Simulation summary

We ran DFT-PBE on monoclinic ordered Hf0.5Zr0.5SiO4 [Pm] and found that its computed smallest direct gap is 4.298 eV.
When trigonal CSi5 [P3m1] is calculated with PET-MAD-S 1.6 (machine-learned potential), the volume is 16.7 Å³/atom.
When orthorhombic ordered W0.5Mo0.5Se2 [Pmmn] is calculated with PBE+D3(BJ) (remark: doubtful: the k-points may have missed a band edge, or a crossing of bands), the mean electron mass is 0.74 m_e.
When monoclinic ordered Mg0.25Cd0.25Zn0.5Se [Pm] is calculated with DFT (LDA) (remark: doubtful: it includes the strain energy of another functional's geometry), the energy of formation is -0.75 eV/atom.
When ScAlN2 [Imma] is calculated with DFT (LDA) (remark: doubtful: it includes the strain energy of another functional's geometry), the energy of formation is -1.91 eV/atom.
When tetragonal ordered SrZr0.5Hf0.5O3 [P4/mmm] is calculated with DFT-PBEsol, the energy of formation is -3.39 eV/atom.
When BaCaTiNbO6 [P4mm] (at 10 GPa) is calculated with DFT-PBEsol, the density of states at the Fermi level is 0.193 states/eV per atom.
We ran AM05 on cubic PbGe [F-43m] and found that its density of states within about 0.2 eV of the Fermi level is 0.167 states/eV per atom and its mean Fermi velocity is 7.990 10⁵ m/s.
When trigonal La2S2Te [P-3m1] (same cell size and shape as Nd2S2Te) is calculated with HSEsol, the computed band gap is 2.61 eV.
When tetragonal FeYAsS [P4/nmm] (spins antiparallel between neighbouring (001) planes) is calculated with PW91, the density of states within about 0.4 eV of the Fermi level is 0.594 states/eV per atom and the largest spin moment on one atom is 1.852 μB.
We ran DFT-PBEsol on tetragonal ZrNbCN [P4/mmm] ((001)-plane biaxial strain: +1.2%) and found that its lattice constant a is 3.214 Å, its lattice constant c is 4.516 Å, its density is 7.481 g/cm³, its mean distance to the nearest neighbour is 2.258 Å, its shortest distance from N to its first shell of neighbours is 2.258 Å and its longest distance from N to its first shell of neighbours is 2.273 Å.
We ran DFT-PBE on monoclinic Ta2FeNiS2 [Pm] and found that its energy of formation is -0.36 eV/atom.
When monoclinic Ge3Si2C7 [Cm] (+2.4% biaxial strain in (100), no Poisson relaxation) is calculated with DFT-PBE, the mean distance to the nearest neighbour is 1.737 Å, the shortest distance from Ge to its first shell of neighbours is 1.932 Å and the longest distance from Ge to its first shell of neighbours is 2.727 Å.
When In5P3As2 [R3m] (+1.2% biaxial strain in the (0001) plane) is calculated with DFT-PBEsol, the strain normal to the (0001) plane is -0.722 %.
When rhombohedral MnBi2S4 [R-3m] is calculated with DFT (LDA), the net moment is 0.71 μB/atom.
We ran HSE06@PBE on KSrHfBiO6 [F-43m] and found that its computed smallest direct gap is 2.970 eV.
We ran LAK on monoclinic Au2PTe3I2 [Pm] ((001)-plane biaxial strain: +2%) and found that its computed band gap is 0.00 eV.
When monoclinic ordered Cd0.25Mg0.75O [Cm] (strained +5.4% in shear between [010] and [001]) is calculated with PBE0@PBE, the computed smallest direct gap is 3.937 eV.
When MgZnO2 [F-43m] is calculated with DFT-PBE (remark: doubtful: it includes the strain energy of another functional's geometry), the energy relative to the P-4m2 order is 2.620 meV/atom.
When cubic BaTiO3 [Pm-3m] (+1.6% biaxial strain in the (001) plane) is calculated with DFT-PBE, the density is 5.798 g/cm³, the mean distance to the nearest neighbour is 2.187 Å, the shortest distance from O to its first shell of neighbours is 1.992 Å, the longest distance from O to its first shell of neighbours is 2.047 Å and the strain normal to the (001) plane is -1.102 %. As measured, unstrained BaTiO3 (cubic, Pm-3m) has a density of 6.02 g/cm³.
When cubic Pb2SrIrO6 [Fm-3m] is calculated with DFT-PBE, the computed band gap is 0.00 eV.
When Y2In3AlN6 [Amm2] is calculated with DFT-PBEsol, the volume is 12.7 Å³/atom.
When Ag3BO3 [R32] (+2.4% uniaxial strain along [0001]) is calculated with DFT-PBEsol, the volume is 13.0 Å³/atom. Experiment gives unstrained Ag3BO3 (R32) a volume of 13.59 Å³/atom (diffraction).
When rhombohedral VCr2N3 [R32] is calculated with SevenNet-l3i5 (machine-learned potential), the energy of formation is -0.77 eV/atom.
When hexagonal ordered GaSe0.5S0.5 [P-6m2] ((0001)-plane biaxial strain: -2.4%) is calculated with HSE06@PBE, the computed band gap is 2.29 eV.
We ran Stillinger-Weber (force field) on rhombohedral ordered HgS0.6Se0.4 [R3m] and found that its volume is 26.3 Å³/atom.
When trigonal Ba2TiVS6 [P-3m1] ((11-20)-plane biaxial strain: +1.5%) is calculated with PW91 (remark: doubtful), the density of states within about 0.2 eV of the Fermi level is 0.318 states/eV per atom.
We ran DFT-PBE on tetragonal Hf2ZrC3 [I4/mmm] and found that its computed band gap is 0.00 eV.
When monoclinic Sn2LiAg3H4 [C2] is calculated with DFT (r2SCAN) (remark: doubtful: it includes the strain energy of another functional's geometry), the energy of formation is 0.29 eV/atom.
When tetragonal zircon bismuth vanadate [I4_1/amd] is calculated with DFT-PBE, the lattice constant a is 7.394 Å, the lattice constant c is 6.477 Å, the density is 6.076 g/cm³, the mean distance to the nearest neighbour is 1.844 Å, the shortest distance from Bi to its first shell of neighbours is 2.418 Å and the longest distance from Bi to its first shell of neighbours is 2.522 Å. Experimentally, it has a = 7.307, c = 6.466 Å and a density of 6.25 g/cm³ (dreyerite, X-ray).
When rhombohedral ordered CoSi0.25Ge0.75 [R3] is calculated with DFT-PBEsol, the energy of formation is -0.39 eV/atom.
We ran DFT (r2SCAN) on TiPd3 [Pm-3m] (on the lattice of TiRh3) (remark: doubtful) and found that its density of states within about 0.2 eV of the Fermi level is 0.292 states/eV per atom.